Simulation summary

CuAu-ordered InGaP₂ (P-4m2) | mBJ | electron effective mass m*: 0.16 m₀; vs observed: InGaP2 (alloy, F-43m): electron mass 0.092 m_e (film, optically detected cyclotron resonance)
AlB2-type NbB₂, -1% equibiaxial strain in (11-20) | PBEsol | lattice parameter a: 3.077 angstrom | c: 3.255 angstrom | ρ: 7.073 g cm⁻³ | average distance from each atom to its closest neighbor: 1.981 angstrom | shortest Nb nearest-neighbour distance: 2.404 angstrom | maximum distance from Nb to its first-shell neighbors: 2.419 angstrom; vs observed: unstrained NbB2 (hexagonal, P6/mmm): density 6.97 g/cm³; unstrained NbB2 (ε, AlB2 type, P6/mmm): a = 3.089, c = 3.3 Å
CoCuAl₂ (Fm-3m) | EAM (force field) | G_VRH: 21.19 GPa | Hill Young's modulus EH: 58.43 GPa | C11: 82.43 GPa | C12: 79.08 GPa | C44: 62.83 GPa | Poisson's ratio from the Hill-averaged bulk and shear moduli: 0.379
tetragonal TlInSe2 (I4/mcm) | PET-MAD-S 1.6 (machine-learned potential) | enthalpy of formation: -0.68 eV/atom
Hf₂Pd (I4/mmm) | r²SCAN | enthalpy of formation: -0.52 eV/atom
Ga2AlP2N (Cm) | PBEsol | longitudinal sound velocity vl (polycrystalline): 6.796 km/s | polycrystalline transverse sound velocity: 3.864 km/s | Debye temperature from elastic constants: 499.9 K
ZnO (F-43m), +3% equibiaxial strain in (111) | LDA | computed smallest valence-to-conduction band gap at the same k-point: 0.507 eV; vs observed: unstrained ZnO (zinc blende, F-43m): band gap 3.27 eV
GeSi₃ (Fmm2), +1% uniaxial strain parallel to [100] | PBEsol | volume: 21.9 Å³ per atom